Simulation summary

We ran PBEsol on Ca2GdO3 (#12) and found that its a-axis length is 5.837 Å, its b is 3.367 Å and its unit-cell edge length c is 8.366 Å.

We ran r²SCAN on La2Au4ZnGa3 (#115) and found that its a-axis length is 4.482 Å and its unit-cell edge length c is 10.35 Å.

As measured, CdTe (P63mc) has a = 4.57, c = 7.47 Å (hexagonal). We ran HSE06 on wurtzite cadmium telluride and found that its a-axis length is 4.637 Å and its unit-cell edge length c is 7.597 Å.

We ran r2SCAN+D3(BJ) on bromine at the sulfur position (Br_{S}) (site 4 of 7) in TaW3S7Te (#156) (1 out of 28) and found that its a-axis length is 3.255 Å, its unit-cell edge length c is 25.19 Å, its mean distance between the dopant and its 3 nearest neighbours is 2.640 Å and its change in cell volume per atom is 0.602 %.

When Zr4Pt8S12AsSe11 (#156) is calculated with r2SCAN+D3(BJ), the a-axis length is 7.350 Å and the unit-cell edge length c is 16.06 Å.

When TiMo3S5Se3 (#156) is calculated with r2SCAN+D3(BJ), the a-axis length is 3.254 Å and the unit-cell edge length c is 25.00 Å.

We ran r²SCAN on magnesium at the scandium position (Mg_{Sc}) in Sc2C (discandium carbide) (#164) (1 out of 18) and found that its a-axis length is 3.321 Å, its unit-cell edge length c is 5.645 Å, its mean distance between the dopant and its 3 nearest neighbours is 2.336 Å and its change in cell volume per atom is -0.380 %.

Measurements on Cd2V2O7 (C2/m) find a = 7.088, b = 9.091, c = 4.963 Å (on the paper's own axes). We ran PBEsol on Cd2V2O7 (cadmium pyrovanadate) (#12) and found that its a-axis length is 6.986 Å, its b is 9.056 Å, its unit-cell edge length c is 5.014 Å, its theoretical density is 4.715 g/cm³, its nearest-neighbor distance averaged over all atoms is 1.806 Å and its angle β between the conventional lattice vectors a and c is 103.0 °.